DFT results

Formula  Space group  Case  Theory  Volume per atom [Å3/atom]  experimental value
CdZnSeTe  Pmm2  -  r2SCAN  28.6  -
Pd2In3  P-3m1, #164  -0.8% biaxial strain in the (0001) plane  HSE03  19.9  -
Nb3Mo2Pd  P4/mmm  -  r2SCAN  16.7  -
Sc2Ru3Sn  P-3m1, #164  -  r2SCAN  16.2  -
TiAuSi2  P4/mmm, #123  -  r2SCAN  15.0  -
Pt5GaP  P4/mmm, #123  -  PBEsol  14.9  -
GaO  P63mc, #186  -  WC  13.7  -
B1 InSe  -  -  PET-MAD-S 1.6 (machine-learned potential)  25.2  -
CaZn2P2  P-3m1, #164  -  HSE06  19.3  volume = 19.31 Å³/atom (diffraction)
Rb2NaAlCl6  Fm-3m, #225  -  revTPSS  26.5  -
chalcopyrite LiAlTe2  -  -  AM05  30.1  -
Ta5Pd  Cmmm  -  EAM (force field)  17.9  -
TiNi4  I4/m, #87  -  r2SCAN  11.3  -
TiSe  P-6m2, #187  -  CHGNet 0.3.0 (machine-learned potential)  17.2  TiSe (P63/mmc): volume = 17.06 Å³/atom (diffraction)
TiC  P-6m2, #187  -  PBEsol  10.5  TiC (Fm-3m): volume = 10.13 Å³/atom (diffraction)
InGa3As2Sb2  Amm2  at 2 GPa  PBEsol+D3  26.2  -
SiSO  I212121, #24  -  WC  18.0  -
Ga3N2As  P3m1, #156  -  HSE06  14.7  -
Ru3Pt2Ni  P4/mmm, #123  +0.75% biaxial strain in the (100) plane  PBEsol  13.5  -
TaRhNi4  F-43m, #216  -  SevenNet-0 (machine-learned potential)  12.2  -
GaAlB2N4  Amm2, #38  -2.25% biaxial strain in the (001) plane  optB86b-vdW  8.1  -
Zr2VAl3  R-3m  -1.2% uniaxial strain along [0001]  PET-OMat-S (machine-learned potential)  17.7  -
Cs2KRbSeS  I212121, #24  -  HISS  43.1  -
Bi2S3  R-3m, #166  -  HSE06+D3  26.4  Bi2S3 (Pnma): volume = 24.91 Å³/atom (diffraction)